According to HSE03, the (110) surface of Pb2TeS in P4/mmm (12.6 Å film) has a theoretical smallest direct gap of 0.822 eV.

Measurements on YTaO4 (C2/c) find an optical gap of 5.0 eV (single crystal, absorption edge from Tauc plots of polarized transmittance). According to HSE06@PBE, yttrium tantalate in #14 has a theoretical smallest direct gap of 4.653 eV.

As measured, LaLuO3 (perovskite, Pnma) has an optical gap of 5.6 eV. According to HSE06@PBE, lanthanum lutetium oxide in #156 has a theoretical smallest direct gap of 6.070 eV.

In experiments on bulk ScN (rock-salt, Fm-3m), the smallest direct gap is 2.1 eV. At the GGA-PBE level, a (001) slab of rock salt scandium mononitride (4.5 Å film) shows a theoretical smallest direct gap of 0.493 eV.